When ZrV2SiC4 (space group P3m1) (on the lattice of ZrMo2SiC4) is calculated with r2SCAN meta-GGA, the theoretical band gap is 0.00 eV.
When orthorhombic FeGe2Nb (space group Pmmn, No. 59) (up-up-down-down magnetic structure) is calculated with r2SCAN meta-GGA (remark: doubtful), the energy relative to the parallel start is 263.4 meV per Fe atom.
When tetragonal AsHfSc (space group P4/nmm, No. 129) is calculated with r2SCAN meta-GGA, the density of states within about 0.2 eV of the Fermi level is 0.744 states/eV per atom, the shear modulus (Hill average) is 57.40 GPa, the Young's modulus (Hill average) is 146.5 GPa, the elastic constant C11 is 151.1 GPa, the elastic constant C12 is 91.28 GPa and the elastic constant C13 is 71.06 GPa.
When orthorhombic FeO6Pb2Ta (space group Pmm2, No. 25) is calculated with MS2 (remark: not the ground state), the magnetic moment is 0.49 μB/atom.
When In2CdTe2 (space group P21/m) is calculated with DFT (PBEsol), the density of states within about 0.2 eV of the Fermi level is 0.333 states/eV per atom.
We ran r2SCAN+rVV10 on monoclinic HfPtSe8Ti2 (space group P2/m, No. 10) (remark: doubtful: the gap is so narrow that the bands may be crossed or inverted) and found that its theoretical smallest direct gap is 0.083 eV.
We ran r2SCAN meta-GGA on cubic GaNb6Pb (space group Pm-3, No. 200) and found that its formation energy is -0.08 eV/atom.
When akimotoite (MgO3Si) (space group R-3, No. 148) (biaxial ε∥ = +1.5%, (11-20) plane) is calculated with PET-OMAD-S+D3(BJ) (machine-learned potential), the volume is 8.9 Å³/atom. Measurements on unstrained MgO3Si (R-3) find a volume of 8.75 Å³/atom (diffraction).
When KLaZrSnO6 (space group P-421m) is calculated with DFT (PBEsol), the electron effective mass is 0.44 m_e.
We ran r2SCAN meta-GGA on tetragonal Cu2PdSi (space group I4/mmm, No. 139) and found that its density of states within about 0.2 eV of the Fermi level is 0.298 states/eV per atom and its mean Fermi velocity is 8.281 10⁵ m/s.
When monoclinic C6N6O3 (space group P21, No. 4) (P = 2 GPa) is calculated with r2SCAN+D4 (remark: doubtful), the hole mass (harmonic mean over directions) is 3.621 m_e.
We ran MACE-MPA-0+D3(BJ) (machine-learned potential) on MgCu2I4 (space group I-42m) (remark: without LO-TO splitting) and found that its highest zone-center phonon is 238 cm-1.
We ran r2SCAN+D3(BJ) on tetragonal CSe2 (space group P42/mnm, No. 136) (remark: doubtful) and found that its electron effective mass is 1.13 m_e.
We ran HSE06 hybrid DFT on V3Se (space group I-42m) (on the lattice of V3S) and found that its density of states within about 0.4 eV of the Fermi level is 0.527 states/eV per atom.
When Ba2SrIrS6 (space group Fm-3m) is calculated with SevenNet-l3i5 (machine-learned potential), the formation energy is -1.06 eV/atom.
When orthorhombic GaPt6Ta (space group Cmmm, No. 65) is calculated with r2SCAN meta-GGA, the volume is 15.4 Å³/atom.
We ran rev-vdW-DF2 on hexagonal ClHfI3 (space group P63mc, No. 186) (remark: doubtful: two programs disagree under rev-vdW-DF2) and found that its volume is 45.0 Å³/atom.
When orthorhombic Al5AsP2Sb2 (space group Imm2, No. 44) is calculated with PET-OMAD-S (machine-learned potential), the volume is 24.0 Å³/atom.
When trigonal AlGa3Se3Te (space group P3m1, No. 156) (P = 3 GPa) is calculated with HSE06+D3, the change in volume is -9.175 %.
When Ga4Al2PSb5 (space group P3m1) is calculated with vdW-DF2, the volume is 30.8 Å³/atom.
When monoclinic Ca2PtRhSi2 (space group P21/m, No. 11) (biaxial ε∥ = +1.5%, (001) plane) is calculated with PET-OMat-S (machine-learned potential), the volume is 20.5 Å³/atom.
When orthorhombic O8RuSi3 (space group Immm, No. 71) is calculated with DFT (PBEsol), the density of states within about 0.4 eV of the Fermi level is 0.192 states/eV per atom, the spin polarisation near the Fermi level is -31.21 % and the largest spin moment on one atom is 0.885 μB.
When orthorhombic Al7Pt5 (space group Amm2, No. 38) is calculated with MACE-MPA-0 (machine-learned potential), the lowest optical phonon at the zone centre (negative if imaginary) is 25.25 cm⁻¹.
When tetragonal Ag2MgPd5 (space group I4/mmm, No. 139) is calculated with DFT (PBEsol), the volume is 15.2 Å³/atom.
When orthorhombic CoNiPd4Sn2 (space group Amm2, No. 38) is calculated with MACE-MPA-0 (machine-learned potential), the volume is 15.4 Å³/atom.
We ran DFT (PBEsol) on monoclinic MgMoSe4 (space group P2/c, No. 13) and found that its volume is 22.8 Å³/atom.
When A15 PdV3 (+3.6% shear deformation between [110] and [001]) is calculated with MEAM (force field), the energy relative to the unstrained cell is 3.717 meV/atom and the shear stress is 2.304 GPa.
When tetragonal Pd5SiTa (space group P4/mmm, No. 123) is calculated with PET-OMat-S (machine-learned potential), the volume is 15.5 Å³/atom.
When monoclinic Co4Ga2LaY2 (space group C2/m, No. 12) is calculated with PBEsol+DMFT, the largest lasting moment of a d shell in the paramagnet is 0.444 μB, the largest instantaneous moment of a d shell is 1.504 μB and the mass enhancement of the quasiparticles is 1.550.
When tetragonal AsNb9O25 (space group P4/n, No. 85) (uniaxial strain ∥ [110]: -3%) is calculated with DFT (PBEsol), the theoretical smallest direct gap is 2.369 eV.
When tetragonal Pb4Se2Te3Zn (space group I4mm, No. 107) is calculated with GFN1-xTB (tight binding), the lowest optical phonon at the zone centre (negative if imaginary) is -53.82 cm⁻¹.
We ran SCAN+rVV10 on orthorhombic Cd2Mg2S3Se (space group Cmm2, No. 35) (remark: doubtful: it includes the strain energy of another functional's geometry) and found that its energy relative to the Amm2 order is -1.031 meV/atom.